trigonal Y<sub>2</sub>Al<sub>5</sub>BN<sub>8</sub> [P3m1, No. 156], 6 GPa | PBE | relative volume change: -3.485 %
MgZnO2 [P3m1], -1.6% uniaxial strain along [0001] | GW (G0W0 from PBE) | computed E<sub>g</sub> (direct): 3.450 eV; vs expt.: MgZnO2 (alloy, P63mc): band gap 4.5 eV (film)